Computed values

In the lab, EuSe (Fm-3m) shows a volume of 29.66 Å³/atom (diffraction). Calculations on rock-salt EuSe (Fm-3m) with r²SCAN+D3 yield an atomic volume of 28.1 Å³ per atom.
As measured, RbAuI3 (C2/m) has a volume of 40.85 Å³/atom (295 K, diffraction). Calculations on RbAuI3 (#12) with LAK yield an atomic volume of 44.0 Å³ per atom.
In the lab, RhGa (Pm-3m) shows a volume of 13.55 Å³/atom (diffraction). With r²SCAN+D4, we obtain for B2 RhGa (Pm-3m) an atomic volume of 13.4 Å³ per atom.
Experimentally, BaS (Fm-3m) has a volume of 32.58 Å³/atom (diffraction). Calculations on rock-salt barium monosulfide with GGA-PBEsol yield an atomic volume of 31.7 Å³ per atom.
Experimentally, LaAuSb2 (P4/nmm) has a volume of 25.66 Å³/atom (diffraction). Calculations on LaAuSb2 (#129) with RPBE yield an atomic volume of 27.4 Å³ per atom.
Measurements on Cr3Ir (Pm-3n) find a volume of 12.71 Å³/atom (diffraction). With r²SCAN, we obtain for Cr3Ir (Pm-3n) an atomic volume of 13.1 Å³ per atom.
Experiment gives NdPt2 (Fd-3m) a volume of 18.98 Å³/atom (diffraction). With r²SCAN, we obtain for cubic Laves phase NdPt2 an atomic volume of 19.4 Å³ per atom.
In the lab, HfB2 (P6/mmm) shows a volume of 9.90 Å³/atom (diffraction). Calculations on hexagonal hafnium diboride with r²SCAN yield an atomic volume of 9.9 Å³ per atom.
In the lab, Mo (Im-3m) shows a volume of 15.58 Å³/atom (diffraction). With HSE06+D3, we obtain for molybdenum (Mo) an atomic volume of 14.9 Å³ per atom.
Experiment gives PrNi (Cmcm) a volume of 22.06 Å³/atom (diffraction). Calculations on CrB-type PrNi with BEEF-vdW yield an atomic volume of 22.9 Å³ per atom.
Experimentally, MoN (P63mc) has a volume of 10.01 Å³/atom (diffraction). With rVV10, we obtain for δ-molybdenum mononitride (#186) an atomic volume of 10.4 Å³ per atom.
When BiTaO4 (Pnna) is measured, the volume is 13.72 Å³/atom (diffraction). Calculations on BiTaO4 (Pnna) with MS2 yield an atomic volume of 13.8 Å³ per atom.
In experiments on YAlO3 (P63/mmc), the volume is 12.34 Å³/atom (diffraction). With BEEF-vdW, we obtain for hexagonal yttrium monoaluminate an atomic volume of 12.1 Å³ per atom.
Calculations on NaBH4 (P42/nmc) with revTPSS yield an atomic volume of 9.1 Å³ per atom.
With rVV10, we obtain for BaLa2In2S7 (Pbam) an atomic volume of 25.2 Å³ per atom.
In experiments on Ba4Cu3Ge20 (Pm-3n), the volume is 22.53 Å³/atom (diffraction). With r²SCAN, we obtain for clathrate-I Ba4Cu3Ge20 an atomic volume of 22.6 Å³ per atom.
In the lab, Gd(NO3)(OH)2 (P21) shows a volume of 10.11 Å³/atom (296 K, diffraction). With GGA-PBEsol, we obtain for Gd(NO3)(OH)2 (P21) an atomic volume of 9.9 Å³ per atom.
In experiments on Ca (Fm-3m), the volume is 43.93 Å³/atom (298 K, diffraction). Calculations on fcc calcium metal (#225) with GGA-PBEsol yield an atomic volume of 40.6 Å³ per atom.
With GGA-PBEsol, we obtain for BaCuSeF (#129) an atomic volume of 19.6 Å³ per atom.
Measurements on KNb3O8 (Cmcm) find a volume of 14.91 Å³/atom (diffraction). Calculations on KNb3O8 (Cmcm) with revTPSS yield an atomic volume of 15.4 Å³ per atom.
In the lab, Li2In2SiSe6 (Cc) shows a volume of 25.07 Å³/atom (296 K, diffraction). Calculations on Li2In2SiSe6 (#9) with r²SCAN yield an atomic volume of 25.9 Å³ per atom.
Measurements on Cu2CdGeS4 (Pmn21) find a volume of 19.85 Å³/atom (diffraction). Calculations on wurtzite-stannite Cu2CdGeS4 (Pmn21) with OFR2 yield an atomic volume of 19.5 Å³ per atom.
Measurements on Tl2Hg3Se4 (C2/c) find a volume of 27.26 Å³/atom (293 K, diffraction). Calculations on Tl2Hg3Se4 (C2/c) with GGA-PBE yield an atomic volume of 31.8 Å³ per atom.
Experiment gives LiBa4Ta3O12 (P63mc) a volume of 13.91 Å³/atom (diffraction). With B3LYP, we obtain for LiBa4Ta3O12 (#186) an atomic volume of 14.3 Å³ per atom.